Na2ZnSe2 (Ibam): theory against experiment

Band gap
- measured: 2.9 eV (powder, diffuse reflectance)
- calculated, G0W0 with spin-orbit coupling: 3.57 eV
- calculated, DFT (PBEsol): 1.83 eV
- calculated, mBJ: 3.72 eV
- calculated, r2SCAN meta-GGA: 2.54 eV
- calculated, DD-RSH-CAM with spin-orbit coupling: 3.67 eV
- calculated, r²SCAN+rVV10: 2.54 eV
- calculated, DFT-LDA: 1.70 eV
- calculated, HSE06 hybrid DFT: 2.88 eV
- calculated, DFT (PBE): 1.80 eV
- calculated, HSE06@PBE: 2.67 eV
- calculated, PBE0@PBE: 3.54 eV